Crystal & Space group & Functional & Remark & Computed electronic band gap [eV] & experiment \\
\hline
cubic Zn$_{6}$PtO$_{8}$ & Fm$\bar{3}$m, No. 225 & DFT-HSE06 & - & 2.59 & - \\
tetragonal TiGe$_{7}$Si$_{8}$S$_{32}$ & P$\bar{4}$, No. 81 & an optimally tuned hybrid with spin-orbit coupling & - & 3.51 & - \\
monoclinic Cd(NH$_{3}$)$_{2}$F$_{2}$ & C2/m, No. 12 & DFT-HSE06 & - & 5.28 & - \\
monoclinic Pb$_{2}$YNbO$_{6}$ & C2/c, No. 15 & G0W0 with spin-orbit coupling & - & 3.65 & - \\
h-BN & P63/mmc & DFT-HSE06 & - & 5.54 & band gap = 6.4 eV (hexagonal, approximate) \\
orthorhombic Be$_{2}$TeSe & Pna2$_{1}$, No. 33 & DFT-HSE06 & - & 3.43 & - \\
wurtzite HgS & - & DFT-HSE06 & - & 0.46 & HgS (α (cinnabar, hexagonal), P3121): band gap = 2.0 eV \\
RaAg2SiS4 & I-42m & DFT-HSE06 & - & 2.06 & - \\
hexagonal Nd$_{3}$CuSiS$_{7}$ & P6$_{3}$, No. 173 & DD-r²SCANH & 4f levels left out & 2.77 & - \\
rhombohedral Ca$_{8}$Sn$_{2}$Te$_{9}$ & R$\bar{3}$m, No. 166 & DFT-r2SCAN & - & 0.00 & - \\
rhombohedral SmZnAsO & R$\bar{3}$m, No. 166 & DFT-HSE06 & 4f levels left out & 1.58 & SmZnAsO (P4/nmm): band gap = 1.9 eV (optical) \\
Ag15MgCd8AlGe7Se32 & P1 & HSEsol & - & 0.90 & - \\
monoclinic Li$_{2}$Ca$_{5}$(CO$_{3}$)$_{6}$·2H$_{2}$O & P2$_{1}$/c, No. 14 & HSE06+D3 & - & 7.05 & - \\
tetragonal ScTiGe & P4/nmm, No. 129 & DFT-PBEsol & - & 0.00 & - \\
triclinic TlLa$_{16}$In$_{14}$IrO$_{48}$ & P$\bar{1}$, No. 2 & r²SCANh & - & 2.55 & - \\
tetragonal In$_{2}$TeSe$_{4}$ & I4/m, No. 87 & an optimally tuned hybrid with spin-orbit coupling & - & 2.08 & - \\